First-principles data

Task: estimate the PBEsol result for rhombohedral Cd5HgSSe5 (R3, No. 146).
Answer: calculated largest energy gap near the Fermi level 0.326 eV and calculated HOMO-LUMO gap 0.326 eV

Task: estimate the PBEsol result for trigonal Hf2S3Se5Sn2 (P3m1, No. 156).
Answer: calculated largest energy gap near the Fermi level 0.319 eV and calculated HOMO-LUMO gap 0.319 eV

Q: What does HSE06+D3(BJ) give for a cadmium-for-indium substitution (Cd_In) (site 3 of 3) in trigonal Ga3In3Se5Te (P3m1, No. 156) (substituted fraction x = 1/9)?
A: The calculated largest energy gap near the Fermi level is 0.715 eV and the calculated HOMO-LUMO gap is 0.000 eV.

Q: What does HSE06 give for Ga substituting for Sn in CdIn2SnAs4 (I-42m) (1 in 4)?
A: The calculated largest energy gap near the Fermi level is 0.382 eV and the calculated HOMO-LUMO gap is 0.000 eV.

Task: estimate the evGW0@r2SCAN result for a neutral O interstitial in Ag2AuGaF6 (C2/m) (30-atom cell).
Answer: calculated largest energy gap near the Fermi level 2.122 eV and calculated HOMO-LUMO gap 2.122 eV

Q: What does r2SCAN+D3(BJ)-ATM give for NaLiSn2Br6 (R3)?
A: The calculated largest energy gap near the Fermi level is 2.997 eV and the calculated HOMO-LUMO gap is 2.997 eV.

Q: What does SCAN0 give for Na4BeAlSi4O12Cl (I-4)?
A: The calculated largest energy gap near the Fermi level is 7.468 eV and the calculated HOMO-LUMO gap is 7.468 eV.

Q: What does r2SCAN give for a neutral Br vacancy in RbBrCl2 (P63/mmc) (32-atom cell)?
A: The calculated largest energy gap near the Fermi level is 2.791 eV and the calculated HOMO-LUMO gap is 0.000 eV.

Task: estimate the RS-DDH result for a neutral aluminum-on-sulfur antisite defect (Al_S) (2-fold site) in tetragonal aluminum sulfide Al2S3 (I4_1md, No. 109) (40-atom simulation cell).
Answer: calculated largest energy gap near the Fermi level 2.539 eV, calculated HOMO-LUMO gap 2.539 eV, M_tot per cell 1 μ_B and largest on-site spin moment 0.188 μ_B
In the lab, undoped Al2S3 (α, P61) shows a band gap of 4.1 eV (300 K).

Task: estimate the OFR2 result for an yttrium-for-tin substitution (Y_Sn) in cubic BaO3Sn (substituted fraction x = 1/8).
Answer: calculated largest energy gap near the Fermi level 2.013 eV and calculated HOMO-LUMO gap 0.000 eV
Experiment gives undoped BaO3Sn (perovskite, Pm-3m) a band gap of 3.1 eV.

Task: estimate the mBJ result for a tantalum-for-tin substitution (Ta_Sn) in perovskite CdO3Sn (25% Ta doping).
Answer: calculated largest energy gap near the Fermi level 2.935 eV and calculated HOMO-LUMO gap 0.000 eV
Experimentally, undoped CdO3Sn (Pnma) has a band gap of 3.0 eV (powder).

Task: estimate the HSE06 result for tetragonal calcium gold oxide CaAu2O4 (I4_1/a, No. 88).
Answer: calculated largest energy gap near the Fermi level 3.434 eV and calculated HOMO-LUMO gap 3.434 eV

Task: estimate the r2SCAN result for a gallium-for-aluminum substitution (Ga_Al) (site 2 of 6) in rhombohedral Al6As7B (R3m, No. 160) (substituted fraction x = 1/24).
Answer: calculated largest energy gap near the Fermi level 0.604 eV and calculated HOMO-LUMO gap 0.604 eV

Q: What does r2SCAN50 give for a radium-for-cesium substitution (Ra_Cs) in tetragonal cesium sodium iron bromide Cs2NaFeBr6 (I4/mmm, No. 139) (substituted fraction x = 1/6) (remark: not the ground state; doubtful: the cell's symmetry or starting geometry may have kept it from a lower structure)?
A: The calculated largest energy gap near the Fermi level is 1.982 eV and the calculated HOMO-LUMO gap is 0.000 eV.

Task: estimate the vdW-DF2 result for trigonal Cd5MgS5Se (P3m1, No. 156).
Answer: calculated largest energy gap near the Fermi level 0.955 eV and calculated HOMO-LUMO gap 0.955 eV

Task: estimate the r2SCAN result for orthorhombic lanthanum oxide LaO2 (Immm, No. 71).
Answer: calculated largest energy gap near the Fermi level 3.401 eV and calculated HOMO-LUMO gap 3.401 eV

Q: What does PBEsol give for Be2Cd2Zn3S7 (Cm)?
A: The calculated largest energy gap near the Fermi level is 2.060 eV and the calculated HOMO-LUMO gap is 2.060 eV.

Task: estimate the HSE06 result for a bromine-for-oxygen substitution (Br_O) in pyrite-type MgO2 (substituted fraction x = 1/32).
Answer: calculated largest energy gap near the Fermi level 3.181 eV, calculated HOMO-LUMO gap 3.181 eV, M_tot per cell 1 μ_B and largest on-site spin moment 0.595 μ_B
When MgO2 (Pa-3) is measured, the optical gap is 4.41 eV (nanostructure, UV-Vis absorption).

Q: What does HISS give for Y substituting for La in LaScB2O6 (R-3) (1 in 4)?
A: The calculated largest energy gap near the Fermi level is 7.583 eV and the calculated HOMO-LUMO gap is 7.583 eV.

Q: What does r2SCAN give for a sulfur-for-fluorine substitution (S_F) in cubic francium sodium rhodium fluoride Fr2NaRhF6 (Fm-3m, No. 225) (substituted fraction x = 1/18) (remark: doubtful)?
A: The calculated largest energy gap near the Fermi level is 1.205 eV.

Q: What does GW (G₀W₀@r2SCAN) give for an indium-for-boron substitution (In_B) in orthorhombic BGa3P4 (Amm2, No. 38) (substituted fraction x = 1/4)?
A: The calculated largest energy gap near the Fermi level is 1.866 eV and the calculated HOMO-LUMO gap is 1.866 eV.

Q: What does r2SCAN+rVV10 give for a neutral O vacancy (next to 2 Ge) in Sr2CoGe2O7 (P-421m) (48-atom cell)?
A: The calculated largest energy gap near the Fermi level is 1.733 eV and the calculated HOMO-LUMO gap is 1.733 eV.

Task: estimate the DD-RSH-CAM result for tetragonal ordered Ga0.8Al0.2As (I-4m2, No. 119).
Answer: calculated largest energy gap near the Fermi level 1.668 eV and calculated HOMO-LUMO gap 1.668 eV
Experimentally, Ga0.8Al0.2As (alloy, F-43m) has a band gap of 1.7 eV (film, host layers of quantum well solar cell).

Q: What does HISS give for neutral interstitial sulfur (S_i) in triclinic B2S5Sr2 (P1, No. 1) (36-atom simulation cell)?
A: The calculated largest energy gap near the Fermi level is 4.007 eV and the calculated HOMO-LUMO gap is 4.007 eV.